First-principles data

rhombohedral PdCuSn2 in R3, rhombohedral; TPSS (remark: doubtful: it includes the strain energy of another functional's geometry); heat of formation: -0.28 eV/atom
cubic PtInGa in F-43m, cubic; PBE; compression modulus: 95 GPa
tetragonal ZrTi2N3(110) in I4/mmm, tetragonal, 6.5 Å thick; PBE; work function: 2.39 eV
rhombohedral Ti2CN(10-10) in R-3m, rhombohedral, 4.3 Å thick; r²SCAN (remark: doubtful: it includes the strain energy of another functional's geometry); specific surface energy: 4.07 J/m²
tetragonal ordered Zr0.5Ti0.5O2(100) in I-4m2, tetragonal, 3.9 Å thick; rigid-ion Morse (force field); specific surface energy: 1.69 J/m²
CeTe3 in Cmcm, sheet, 1 layer; r2SCAN+rVV10 (remark: doubtful); electronic density of states near the Fermi level (within about 0.2 eV): 0.481 states/eV per atom; spin polarisation in the vicinity of the Fermi level: 60.75 %
inverse perovskite LiSrH3 in Pm-3m; LDA; calculated largest energy gap near the Fermi level: 1.476 eV; calculated HOMO-LUMO gap: 1.476 eV
trigonal ordered Si0.5Ge0.5(11-20) in P3m1, trigonal, 8.0 Å slab, dangling bonds saturated with H; PBE; electron affinity (EA): 3.41 eV
tetragonal RbAgF3 in I4/mcm, tetragonal; PBEsol; lattice parameter along the a axis: 6.160 Å; c-axis lattice parameter: 8.646 Å [experiment: a = 6.335, c = 8.44 Å (tetragonal distorted perovskite)]
InGaAl10As12 in Amm2; r2SCAN+rVV10 (remark: doubtful: it includes the strain energy of another functional's geometry); heat of formation: -0.57 eV/atom
Ge4Si in C2/m, (100) surface, 11.5 Å film, hydrogen-capped; HSE06@PBE; calculated band gap: 1.61 eV [experiment: bulk Ge0.8Si0.2 (diamond, random alloy, Fd-3m): band gap = 0.85 eV (300 K)]
Sc3Al2N5 in Immm, (001) surface, 22.8 Å film; SCAN (remark: doubtful: it includes the strain energy of another functional's geometry); specific surface energy: 2.82 J/m²
monoclinic ordered Ge0.75Si0.25 in Cm, monoclinic, neutral Si vacancy (site 3 of 3), 36-atom simulation cell; r2SCAN+rVV10; calculated HOMO-LUMO gap: 0.000 eV
bcc molybdenum(111), 6.3 Å thick; PBE; electronic density of states near the Fermi level (within about 0.2 eV): 1.066 states/eV per atom
Re2N in P63/mmc, (10-10) surface, 9.9 Å film; PBE; work function: 5.24 eV
tetragonal PtNiSi in I-4m2, tetragonal; PBEsol (remark: without LO-TO splitting); top zone-centre optical mode: 373 cm⁻¹